Calculated properties

[rev-vdW-DF2] Ni2AuIn2 (P3m1, trigonal): calculated bandgap energy = 0.00 eV
[PBE+U] cubic SrTiO3 (Pm-3m, cubic): calculated bandgap energy = 2.20 eV [experiment: band gap 3.26 eV (an indirect gap, at a low temperature, by optical absorption, on a single crystal)]